First-principles data

## MnP-type NiSi (Pnma), +2% biaxial strain in the (001) plane, other dimensions held
DFT-r2SCAN results
density of states within about 0.2 eV of the Fermi energy: 0.270 states/eV per atom

## SbGaSe2Te (Cm), -1% biaxial strain in the (100) plane
PBE+D3 results
density of states within about 0.2 eV of the Fermi energy: 0.193 states/eV per atom

## SbB3N4 (P-6m2, #187)
DFT-PBEsol results
density of states within about 0.2 eV of the Fermi energy: 0.291 states/eV per atom

## HfZrTiN3 (P3m1, #156)
SCAN results
density of states within about 0.2 eV of the Fermi energy: 0.329 states/eV per atom

## PtPdSi2 (Pmn21, #31), (010) in-plane biaxial strain of +2%
DFT-r2SCAN results
density of states within about 0.2 eV of the Fermi energy: 0.267 states/eV per atom
mean in-plane normal stress in the tension-positive convention: 5.929 GPa

## CuO (P42/mmc), +1.5% biaxial strain in the (001) plane
DFT-r2SCAN results
density of states within about 0.2 eV of the Fermi energy: 0.532 states/eV per atom
average band velocity magnitude at E_F: 3.086 10⁵ m/s

## SnTiO2Te (Pmm2, #25), under 5 GPa pressure
LAK results
density of states within about 0.2 eV of the Fermi energy: 0.070 states/eV per atom

## L12 PtFe3 (Pm-3m)
LAK results
density of states within about 0.2 eV of the Fermi energy: 0.897 states/eV per atom
average band velocity magnitude at E_F: 2.927 10⁵ m/s
spin polarization ratio near the Fermi energy: -75.61 %
maximum site-projected spin moment: 3.139 Bohr magnetons
observed: ordered moment = 2.7 μB (for Fe)

## HfZr2TiSi4 (Pm, #6), biaxially strained by +3% in the (001) plane, cell otherwise fixed
WC results
density of states within about 0.2 eV of the Fermi energy: 0.296 states/eV per atom

## PdPtGe (Pm, #6), biaxially strained by +1.6% in the (010) plane, cell otherwise fixed
DFT-PBE results
density of states within about 0.2 eV of the Fermi energy: 0.250 states/eV per atom
elastic strain energy: 8.414 meV atom⁻¹
mean in-plane normal stress in the tension-positive convention: 5.395 GPa

## alpha-CaGe2
DFT-PBEsol results
density of states within about 0.2 eV of the Fermi energy: 0.121 states/eV per atom

## B2 CoGa
DFT (LDA) results
density of states within about 0.2 eV of the Fermi energy: 0.597 states/eV per atom